First-principles data

formula & space group & case & functional & remark & result & lab value \\
\hline
Pr12Ni6Bi & #204 & - & r²SCAN+rVV10 & 4f moments left out & magnetization M 0.00 μB/atom & - \\
Ti8O13 & #148 & - & r2SCAN meta-GGA & - & calculated band-gap energy 0.19 eV & - \\
HfTa5C4 & #12 & - & r2SCAN meta-GGA & - & B0 263 GPa & - \\
Li5Nb6O18 & #1 & neutral O vacancy defect (VO) & r2SCAN meta-GGA & - & change in net spin moment caused by a single vacancy -2 μ_B & - \\
SrPd2Ag3 & #191 & - & r2SCAN meta-GGA & - & average volume per atom 20.2 A^3/atom & - \\
La12BiSb3O28 & #12 & - & r²SCANh & - & magnetization M 0.00 μB/atom & - \\
SrYGa3O7 & #35 & - & r2SCAN meta-GGA & - & calculated band-gap energy 3.87 eV & - \\
Sc9N5 & #8 & spin polarization neglected & r2SCAN meta-GGA & - & average volume per atom 15.3 A^3/atom & - \\
Zr2AlN MAX phase & - & O at an interstitial site (O_i) & r2SCAN meta-GGA & - & binding energy of an extra oxygen atom to the host lattice 4.36 eV; effective volume of one added oxygen atom 1.8 Å3; total magnetic moment of the cell with one extra O atom relative to the pristine cell 0.00 μ_B & - \\
Mg4ReIn8Sn3As16 & I-4m2 & - & r²SCAN+rVV10 & - & average volume per atom 27.3 A^3/atom & - \\
LiEr3Ir2 & #164 & - & r2SCAN meta-GGA & - & shear modulus μ 47 GPa; elastic modulus (E) 122 GPa & - \\
LiAg7Au8F32 & #5 & spin polarization neglected & PBE0 & - & average volume per atom 15.7 A^3/atom & - \\
La2Rh3Cu(0001) surface & #166 & - & RPBE & - & ΔE_CO* (RPBE) -2.60 eV & - \\
Y2RhGa & Fm-3m & - & r2SCAN meta-GGA & - & calculated band-gap energy 0.00 eV & - \\
K2Ga4O7 & C2/c & - & an optimally tuned hybrid with spin-orbit coupling & - & calculated band-gap energy 5.69 eV & - \\
LiTb16P15 & #229 & - & DFT (PBEsol) & - & average volume per atom 22.4 A^3/atom & - \\
chalcopyrite CdSnP2(116) surface & #122 & - & r2SCAN meta-GGA & - & surface energy σ 0.74 J m-2 & - \\
Re2RhPt8 & #12 & S at an interstitial site (S_i) & r2SCAN meta-GGA & - & binding energy of an extra sulfur atom to the host lattice -2.29 eV; effective volume of one added sulfur atom 19.7 Å3; total magnetic moment of the cell with one extra S atom relative to the pristine cell 0.00 μ_B & - \\
Ca16Sn15SiO48 & #2 & - & r²SCANh & - & magnetization M 0.00 μB/atom & - \\
TbNb2Al4 & #139 & - & r2SCAN meta-GGA & - & mass density 5.79 g/cm^3; energy relative to competing phases 6 meV per atom; density of states at the Fermi level 0.48 per eV per atom & - \\
Sr4Zn3Al & Pmm2 & (001) surface & r2SCAN meta-GGA & on the first side of (001), N next to Sr, H to Sr and Zn & DFT-r2SCAN reaction barrier for NH3 dissociation from the adsorbed molecular precursor 0.82 eV; r2SCAN NH3(g) dissociative chemisorption barrier 0.16 eV; E_ads(dissociated NH3, adjacent fragments, r2SCAN) -1.64 eV; r²SCAN transition state energy for dissociative chemisorption of NH3 0.162 eV & - \\
rhombohedral B4C & - & - & HSE06 hybrid DFT & - & calculated smallest valence-to-conduction band separation at the same k-point 2.55 eV & band gap 2.1 eV (rhombohedral, 298 K, listed as direct) \\
BaHfN2 & P4/nmm & - & r²SCANh & - & calculated band-gap energy 2.32 eV & band gap 2.17 eV (polycrystal, optical absorption edge) \\
TaW(110) surface & #65 & - & r2SCAN meta-GGA & - & work function φ 4.44 eV & - \\
Ti15VN16 & #229 & - & r2SCAN meta-GGA & - & formation energy -1.90 eV per atom & - \\
La3AlGe & #69 & - & r2SCAN meta-GGA & - & elongation of the crystal's equilibrium form 1.02; flatness of the Wulff polyhedron 1.012; area fraction of the dominant facet family in the Wulff shape 22 %; mean specific surface energy of the Wulff polyhedron 0.91 J m-2; formation energy of a 5 nm nanoparticle -0.403 eV per atom; sphericity of the Wulff shape 0.97 & - \\
La11V12O36 & #1 & - & r²SCAN+U & - & average volume per atom 12.1 A^3/atom & - \\
MoPt2-type WPt2 & - & - & r2SCAN meta-GGA & - & average volume per atom 15.2 A^3/atom & - \\
CaRh2Si2(001) surface & #139 & - & RPBE & - & RPBE ΔE_ads(*H) -0.40 eV; ΔE_CO* (RPBE) -0.73 eV; RPBE ΔΔE_ads (H − CO) 0.33 eV & - \\
AlTaO4 & Pbcn & interstitial Ni & r²SCAN, against HSE06's band edges & - & donor level below the CBM 1.00 eV; min(ET − EV, EC − ET) for the deepest defect level 1.38 eV & - \\
wurtz-stannite Ag2HgGeS4 & #31 & - & r2SCAN meta-GGA & - & calculated band-gap energy 0.64 eV & - \\
GdBiO3 & #148 & - & HSE06 hybrid DFT & - & calculated band-gap energy 4.12 eV & GdBiO3 (fluorite-type cubic, Fm-3m): band gap 2.25 eV (powder, UV-Vis diffuse reflectance) \\